β-WSi2, -0.5% [1-100] uniaxial strain
functional: DFT (r2SCAN)
remark: without LO-TO splitting
maximum zone-center phonon frequency (no LO-TO splitting): 423 cm-1
experimental value: WSi2 (I4/mmm): highest zone-centre phonon 450 cm⁻¹ (film, Raman scattering)

NiO2F2 [P-1], -2.4% uniaxial strain along [010]
functional: r2SCAN+rVV10
remark: without LO-TO splitting
maximum zone-center phonon frequency (no LO-TO splitting): 1250 cm-1